DFT results

compound; space group; case; functional; computed minimum direct band gap [eV]; expt.
CaHfGeO5; C2/c; +2% biaxial strain in the (001) plane; RS-DDH+SOC; 6.451; -
MgScGaS4; Imma; on the lattice of MgScInS4; PBEsol; 0.309; -
CdAlGaSe3Te; P1; +1.5% biaxial strain in the (100) plane; SOGGA11-X; 4.091; -
ZnAlBO4; I-4; -; HSE06; 6.299; -
Cu2ZnIn2Se5; Cm; on the lattice of Cu2CdIn2Se5; SCAN0; 1.391; -
Ba2Cu2STeSe; Cm; +1% biaxial strain in the (001) plane; r2SCAN; 1.264; -
orthorhombic Al2GaN3; Imm2; -; DD-r2SCANH; 5.320; Al2GaN3 (alloy, P63mc): band gap = 4.87 eV (film, optical transmittance and reflectance)
rhombohedral Mg4Te5Zn; R3m; -; PBEsol; 1.551; -